According to TM, V2Re (P-3m1, trigonal) has a density of states within about 0.2 eV of the Fermi level of 0.636 states/eV per atom and a mean Fermi velocity of 4.804 10⁵ m/s.
At the HSE12 level, LaCoAl4Ge2 (R-3m, rhombohedral) shows a calculated band gap of 0.00 eV.
At the DFT-PBEsol level, tetrapalladium sulfide (P-421c, tetragonal) shows a density of states within about 0.2 eV of the Fermi level of 0.510 states/eV per atom.
According to HISS, La2CoNiO6 (R-3, rhombohedral) (+1.2% shear, axes [11-20] and [1-100]) (remark: doubtful: the k-points may have missed a band edge, or a crossing of bands) has a calculated band gap of 2.43 eV.
According to PET-OMat-S+D3(BJ) (machine-learned potential), MgZnTh2N4 (Pmm2, orthorhombic) has a shear modulus (Hill average) of 49.96 GPa, a Young's modulus (Hill average) of 129.8 GPa, a highest zone-centre vibration of the computed cell of 577.1 cm⁻¹, an energy of mixing from MgThN2 and ZnThN2 in the Pmmn structure of -10.73 meV/atom, a Poisson's ratio (Hill average) of 0.299 and a longitudinal speed of sound in a polycrystal of 4.610 km/s.
According to DFT (r2SCAN), chalcopyrite ZnGeSb2 (I-42d) has a calculated band gap of 0.15 eV.
At the hybrid DFT (HSE06) level, ZrNiCuSi2 (I-4m2, tetragonal) shows a bulk modulus of 170 GPa.
At the hybrid DFT (HSE06) level, Ir5Pt (P4/mmm, tetragonal) (remark: doubtful: it includes the strain energy of another functional's geometry) shows an energy of formation of 0.04 eV per atom.
According to optB88-vdW, Ga3BP4 (R3m) has a hole mass (harmonic mean over directions) of 0.213 m_e.
At the mBEEF level, Ta2WIr (Fm-3m, cubic) shows a volume of 15.8 Å³ per atom.
According to PET-MAD-S 1.6 (machine-learned potential), Ti2SiGe3 (P3m1, trigonal) (lattice fixed to that of Sn2SiGe3) (remark: without LO-TO splitting) has a top optical phonon of 323 cm⁻¹.
According to MACE-MPA-0 (machine-learned potential), GaAl2N3 (P3m1) (-1% uniaxial strain along [0001]) has an energy relative to the unstrained cell of 1.293 meV/atom and a uniaxial stress, positive in tension of -3.783 GPa.
At the TASK level, AgIn2BiS2 (I-4m2, tetragonal) shows a density of states within about 0.2 eV of the Fermi level of 0.076 states/eV per atom.
At the DFT-PBEsol level, TiPd7 (I4/mmm, tetragonal) (under biaxial strain of +1.2% in the (100) plane) shows a volume of 14.6 Å³ per atom.
At the optB88-vdW level, Ag2HOCl (P4mm) shows a volume of 15.3 Å³ per atom.
According to optB86b-vdW, cooperite (platinous sulfide) (under biaxial strain of -2.4% in the (110) plane) has a volume of 18.6 Å³ per atom. Experimentally, unstrained PtS (P42/mmc) has a volume of 18.36 Å³/atom (diffraction).
According to HSE06+D3(BJ), magnesium telluride (R-3m, rhombohedral) (under biaxial strain of +1% in the (0001) plane) has a calculated smallest direct gap of 2.757 eV. As measured, unstrained MgTe (F-43m) has a band gap of 3.6 eV.
At the DFT (r2SCAN) level, L12 TaIr3 (Pm-3m) (at 4 GPa) shows a lattice constant a of 3.884 Å, a density of 21.47 g/cm³, a mean distance to the nearest neighbour of 2.746 Å, a shortest distance from Ir to its first shell of neighbours of 2.746 Å, a longest distance from Ir to its first shell of neighbours of 2.746 Å and a change in volume of -1.107 %. Experiment gives TaIr3 (Pm-3m) at ambient pressure a = 3.886 Å (diffraction) and a density of 20.6 g/cm³ (approximate).
At the SCAN+rVV10 level, Ba3PtAu2P3 (R32) shows a density of states within about 0.2 eV of the Fermi level of 0.154 states/eV per atom.
According to DFT-PBEsol, In3AlAs2Sb2 (Cmm2, orthorhombic) has a bulk modulus of 51 GPa.
According to PBEsol+U, SrMg2Hf2O7 (I4/mmm) has a mean electron mass of 0.51 electron masses.
According to DFT-PBEsol, PtZnAg2 (P4mm, tetragonal) has a density of states within about 0.2 eV of the Fermi level of 0.259 states/eV per atom, a mean Fermi velocity of 10.42 10⁵ m/s, a shear modulus (Hill average) of 46.80 GPa, a Young's modulus (Hill average) of 126.9 GPa, an elastic constant C11 of 224.7 GPa and an elastic constant C12 of 88.55 GPa.
According to GW (G0W0 from HSE06), NaAgF2 (P63/mmc, hexagonal) has a calculated smallest direct gap of 5.524 eV.
At the DFT (LDA) level, MgY4Se7 (Cm, monoclinic) shows a volume of 23.7 Å³ per atom.